First-principles data

Calculations on lanthanum palladium silicide (LaPd2Si2) (I4/mmm) ((001) biaxial strain, ε = +1.5%) with PBE yield an a of 4.369 Å, a lattice constant c of 9.824 Å, a mass per unit volume of 7.225 g cm⁻³, an average nearest-neighbor distance ⟨d_NN⟩ of 2.627 Å, a distance from silicon to the closest atom in its first coordination shell of 2.406 Å and a maximum first-shell bond length around silicon of 2.518 Å. Experiment gives unstrained LaPd2Si2 (ThCr2Si2-type tetragonal, I4/mmm) a = 4.284, c = 9.862 Å (powder X-ray diffraction).
Calculations on Ge2Si3C3Sn2 (R3m) ((0001) biaxial strain, ε = -1%) with PBEsol yield an a of 3.554 Å, a lattice constant c of 44.87 Å, a mass per unit volume of 5.105 g cm⁻³, an average nearest-neighbor distance ⟨d_NN⟩ of 2.091 Å, a distance from tin to the closest atom in its first coordination shell of 2.177 Å and a maximum first-shell bond length around tin of 2.182 Å.
Calculations on gallium aluminum phosphide (GaAl2P3) (Cm) (uniaxial strain ∥ [001]: +3%) with PBE yield an a of 20.07 Å, a b-axis lattice constant of 3.868 Å, a lattice constant c of 6.577 Å, a mass per unit volume of 2.818 g cm⁻³, an average nearest-neighbor distance ⟨d_NN⟩ of 2.387 Å and a distance from gallium to the closest atom in its first coordination shell of 2.390 Å.
With PBEsol, we obtain for KNa3In2Al2 (P-4m2) (+0.5% uniaxial strain along [110]) an a of 5.145 Å, a lattice constant c of 7.276 Å, a mass per unit volume of 3.377 g cm⁻³, an average nearest-neighbor distance ⟨d_NN⟩ of 3.130 Å, a distance from aluminum to the closest atom in its first coordination shell of 3.109 Å and a maximum first-shell bond length around aluminum of 3.767 Å.